| compound | symmetry | case | functional | remark | result | observed |
|---|---|---|---|---|---|---|
| InGa3Se4 | P3m1 | - | PBE+D3(BJ) | - | unit-cell parameter a 3.833 Å; cell length c 16.19 Å | - |
| monoclinic Au₆Ag | C2/m, #12 | (001)-oriented surface, 12.7 Å thick layer | DFT-PBEsol | - | E_vac − EF 5.1 eV | - |
| tetragonal RhAuPb₄ | I422, #97 | - | DFT-PBEsol | - | electronic DOS in a window of about ±0.2 eV centered on the Fermi energy 0.537 states/eV per atom | - |
| fluorite-type cobalt disilicide | - | (111)-oriented surface, 15.3 Å thick layer | DFT-PBE | - | E_vac − EF 5.1 eV | CoSi2 (Fm-3m): work function = 4.62 eV (polycrystal) |
| trigonal Ti₃Cr₃C₂N₄ | P3m1, #156 | Mn_Cr (site 3 of 3), doped with 11.1% manganese | DFT (LDA) | - | unit-cell parameter a 2.925 Å; cell length c 13.96 Å; mean dopant-site bond length (CN = 6) 2.021 Å; atomic volume change ΔΩ/Ω0 -0.014 % | - |
| CoNiAl₂ | - | (110)-oriented slab, roughly 10 angstroms thick | DFT-PBEsol | - | magnetic moment 0.0 μB/atom | - |
| cubic Si₄SnGe₃ | P4̄3m, #215 | - | PET-OMAD-S (machine-learned potential) | - | mean atomic volume 23 A^3/atom | - |
| orthorhombic TiCuAl₄ | Cmmm, #65 | Ti_Al⁰ (site 5 of 5), simulation box of 24 atoms | DFT-PBEsol | - | electronic DOS in a window of about ±0.4 eV centered on the Fermi energy 0.514 states/eV per atom | - |
| GdY5 | Pm | - | DFT-PBEsol | - | magnetic moment 1.3 μB/atom | - |
| orthorhombic titanium(III) orthophosphate | Cmcm, #63 | - | DFT-PBEsol | - | unit-cell parameter a 5.468 Å; unit-cell parameter b 8.015 Å; cell length c 5.817 Å | a = 5.298, b = 7.911, c = 6.347 Å (X-ray diffraction, on the paper's own axes) |
| rhombohedral GaAlO₃ | R3̄, #148 | (0001)-oriented surface, 17.9 Å thick layer | DFT-PBE | - | surface energy per unit area 0.9 J m-2 | - |
| SrAlGeH | P3m1 | - | DFT-PBEsol | - | mean atomic volume 19 A^3/atom | - |
| rhombohedral RuCo₃GeSi₃ | R3, #146 | Pd_Ru, 1 out of 4 | DFT-PBE | - | unit-cell parameter a 6.430 Å; cell length c 8.018 Å; mean dopant-site bond length (CN = 13) 2.650 Å; atomic volume change ΔΩ/Ω0 0.203 % | - |
| thortveitite-type YPS | - | (110)-oriented surface, 5.4 Å thick layer | SevenNet-l3i5 (machine-learned potential) | - | surface energy per unit area 1.0 J m-2 | - |
| B3 beryllium monosulfide | - | (110)-oriented surface, 10.3 Å thick layer | SCAN | - | ionization energy 6.8 eV | - |
| orthorhombic lead zirconate titanate 50/50 | Pmm2, #25 | V_O⁰ (next to 1 Ti and 1 Zr), 30-atom host supercell, chemical potentials taken from the elemental phases | AM05 | doubtful: it includes the strain energy of another functional's geometry | E_form 5.2 eV | - |
| rhombohedral SrSbSe₃ | R3̄, #148 | free-standing 2D crystal, 2-layer-thick film | HSE06@PBE | - | CBM depth below vacuum 4.4 eV | - |
| NbW2MoSe8 | Pmm2 | neutral Mo interstitial, 24-atom cell | DFT-PBE | - | electronic DOS in a window of about ±0.4 eV centered on the Fermi energy 0.251 states/eV per atom | - |
| PtNiZn2 | Pmmm | (110) surface, 6.4 Å film | vdW-DF-cx | - | E_vac − EF 4.7 eV | - |
| tetragonal TiVO₄ | I4̄m2, #119 | - | DFT (r2SCAN) | doubtful | electronic DOS in a window of about ±0.4 eV centered on the Fermi energy 0.429 states/eV per atom; near-EF spin polarization 99.39 % | - |
| hexagonal Mo₃SnS₈ | P6̄m2, #187 | - | rev-vdW-DF2 | - | formation enthalpy -0.8 eV atom⁻¹ | - |
| ScIn2AlO6 | R3 | neutral Al-on-Sc antisite, 40-atom cell | DFT-PBEsol | - | mean outward relaxation of the nearest neighbours around the defect -0.118 Å; largest atomic shift in the host crystal 0.145 Å | - |
| triclinic Pt₂PbO₄ | P1̄, #2 | N_O (site 4 of 4), doped with 6.25% nitrogen | DFT-PBEsol | - | unit-cell parameter a 5.552 Å; unit-cell parameter b 6.129 Å; cell length c 6.659 Å; mean dopant-site bond length (CN = 3) 1.939 Å; atomic volume change ΔΩ/Ω0 -0.244 % | - |
| SiC | P-6m2 | sheet, 2 layers | rev-vdW-DF2 | doubtful | CBM depth below vacuum 3.4 eV | SiC (4H, P63mc): electron affinity = 3.6 eV |